First-principles data

Hf2ZrTi2N5 (I4/mmm)
functional: DFT-r2SCAN
net moment: 0.00 μB/atom

Ag2HgGeS4 (I-4, No. 82)
functional: DFT-r2SCAN
bulk modulus: 60 GPa

Be4BC (P4/mmm, No. 123)
functional: DFT-r2SCAN
net moment: 0.00 μB/atom

LuScMo2C4 (P-3m1, No. 164)
functional: DFT-r2SCAN
volume: 11.5 Å³/atom

HfTiN2 (P4/mmm)
functional: r2SCAN+DMFT at 600 K with no U on the anions, paramagnetic, from the conductivity under 0.5 eV
plasma energy of the conductivity under 0.5 eV by DMFT: 7.31 eV

SrLa3Mn4Sn4 (P4/nmm, No. 129)
functional: DFT-r2SCAN
net moment: 0.00 μB/atom

ordered InAs0.6P0.4 (C2, No. 5)
functional: r2SCAN+rVV10
bulk modulus: 64 GPa

ordered Ge0.75Si0.25O2 (P21/c, No. 14)
functional: r2SCANh
volume: 8.8 Å³/atom

SnGeS2 (R3m)
functional: DFT-r2SCAN
density: 3.85 g/cm³
energy above competing phases: 125 meV/atom
cohesive energy: 3.54 eV/atom

Sc3TiB8 (Fmmm)
functional: phonons alone in r2SCAN, at 300 K
mean free path of electrons at 300 K in r2SCAN, with any correction for spin-orbit coupling: 13.5 nm
phonon-limited resistivity at 300 K: 10.08 μΩ cm

PbPt2O6 (Pbcn, No. 60)
functional: DFT-HSE06
calculated least direct gap: 1.78 eV
calculated band gap with spin-orbit coupling: 1.68 eV

HfGe (Cmcm, No. 63)
functional: DFT-r2SCAN
phonon-limited resistivity at 300 K: 26.6 μΩ cm
experimental value: HfGe (Pnma): resistivity = 160 μΩ cm (polycrystal, 293 K, four-probe)

In2WO6 (P321)
functional: DFT-r2SCAN
net moment: 0.00 μB/atom

(11-20) SbAsTe2Se surface (P3m1, No. 156)
functional: r2SCAN+rVV10
surface energy: 0.47 J/m2

YB6 (Pm-3m, No. 221)
functional: DFT-r2SCAN
net moment: 0.00 μB/atom

Cs3CuSn4 (Pmmn), temperature: 300
functional: DFT-HSE06
lattice thermal conductivity in its best direction at 300 K by the Boltzmann equation in HSE06: 0.62 W/(m K)
mean lattice thermal conductivity with one isotope of each element at 300 K by the Boltzmann equation in HSE06: 0.37 W/(m K)
share of the heat-carrying phonons' scattering that is by four-phonon collisions at 300 K by the Boltzmann equation in HSE06: 17.6 %
free path beyond which half of the heat is carried at 300 K by the Boltzmann equation in HSE06: 8.0 nm
lattice thermal conductivity along a at 300 K by the Boltzmann equation in HSE06: 0.26 W/(m K)
lattice thermal conductivity along b at 300 K by the Boltzmann equation in HSE06: 0.22 W/(m K)